Computed values

Measurements on NiZr2 (I4/mcm) find a volume of 18.32 Å³/atom (diffraction). When C16 NiZr₂ is calculated with DFT-HSE06, the volume is 18.3 Å³/atom.

When Zr2S in P63/mmc is calculated with HSEsol, the volume is 19.7 Å³/atom.

We ran DFT-r2SCAN on ordered ZnSe₀.₇₅Te₀.₂₅ in I-42m and found that its volume is 24.1 Å³/atom.

We ran optPBE-vdW on Rh₃Ru in I4/mmm and found that its volume is 14.1 Å³/atom.